DFT results

Task: estimate the LAK result for Ir2Zn3 [P-3m1] (remark: doubtful).
Answer: density of states within about 0.2 eV of the Fermi energy 0.535 states/eV per atom

Q: What does r2SCAN+SOC give for CaPdAgZn [R3m]?
A: The density of states within about 0.2 eV of the Fermi energy is 0.368 states/eV per atom and the average electron speed at the Fermi level is 8.601 10⁵ m/s.

Task: estimate the PBEsol result for PdAgN2 [R-3m] (in the unit cell of PdAgO2).
Answer: density of states within about 0.2 eV of the Fermi energy 0.936 states/eV per atom, average electron speed at the Fermi level 2.374 10⁵ m/s, Drude plasma energy ħω_p averaged over directions 3.617 eV, Drude ħω_p (ab-plane component) 3.705 eV, Drude plasma energy ħω_p along the c axis 3.436 eV and ρ × λ (directional average) 9.978 10⁻¹⁶ Ω m²

Task: estimate the PBEsol+SOC result for BaRh3B2 [P6/mmm] ((0001) in-plane biaxial strain of -1%).
Answer: density of states within about 0.2 eV of the Fermi energy 0.346 states/eV per atom

Q: What does LAK give for Ge2C [I41/amd]?
A: The density of states within about 0.2 eV of the Fermi energy is 0.062 states/eV per atom.

Task: estimate the HSE06 result for Ge7C [Amm2].
Answer: density of states within about 0.2 eV of the Fermi energy 0.055 states/eV per atom, Voigt–Reuss–Hill shear modulus 59.09 GPa, E_VRH 143.2 GPa, Poisson's ratio ν_H in the Hill approximation 0.212, empirical Vickers hardness estimate 8.923 GPa and isotropic aggregate V_P 5.467 km/s

Task: estimate the PBEsol result for InAl3N2Sb2 [R3m].
Answer: density of states within about 0.2 eV of the Fermi energy 0.323 states/eV per atom, C11 45.07 GPa, C12 38.35 GPa, C13 78.56 GPa, C33 126.6 GPa and C44 1.68 GPa

As measured, YCo4Ga (alloy, P6/mmm) has an ordered moment of 0.9 μB (for Co, 293 K, neutron powder diffraction).
Task: estimate the mBEEF result for YCo4Ga [F-43m].
Answer: density of states within about 0.2 eV of the Fermi energy 1.069 states/eV per atom, spin polarization near the Fermi level -52.12 % and largest on-site spin moment 1.337 μ_B

Q: What does rSCAN give for Ta2Ru3IrAl2 [P4mm]?
A: The density of states within about 0.2 eV of the Fermi energy is 0.484 states/eV per atom.

Task: estimate the r2SCAN+SOC result for Ti3WPd2 [Cmmm].
Answer: density of states within about 0.2 eV of the Fermi energy 0.908 states/eV per atom

Task: estimate the rSCAN result for B3AlPSb3 [R3m].
Answer: density of states within about 0.2 eV of the Fermi energy 0.170 states/eV per atom

Measurements on unstrained Mn3Ge (hexagonal, P63/mmc) find an ordered moment of 2 μB (for Mn, neutron diffraction).
Q: What does r2SCAN give for hexagonal Mn3Ge [P63/mmc] (+1.6% biaxial strain in the (0001) plane)?
A: The density of states within about 0.2 eV of the Fermi energy is 0.746 states/eV per atom, the spin polarization near the Fermi level is -37.34 %, the largest on-site spin moment is 3.679 μ_B, the elastic strain energy is 3.107 meV per atom and the mean in-plane normal stress in the tension-positive convention is 1.897 GPa.

Task: estimate the HSE06 result for SnCd3SSe3 [R3m].
Answer: density of states within about 0.2 eV of the Fermi energy 0.077 states/eV per atom

Task: estimate the WC result for Ti3Au [P4/mmm] (+2% biaxial strain in the (001) plane, other dimensions held).
Answer: density of states within about 0.2 eV of the Fermi energy 1.094 states/eV per atom and average electron speed at the Fermi level 1.969 10⁵ m/s

Task: estimate the r2SCAN result for B4PNSb2 [R3m].
Answer: density of states within about 0.2 eV of the Fermi energy 0.075 states/eV per atom

Q: What does PBEsol give for ReNi5 [P-62m]?
A: The density of states within about 0.2 eV of the Fermi energy is 1.302 states/eV per atom, the Voigt–Reuss–Hill shear modulus is 94.99 GPa, the E_VRH is 254.9 GPa, the C11 is 434.7 GPa, the C12 is 211.6 GPa and the C13 is 166.9 GPa.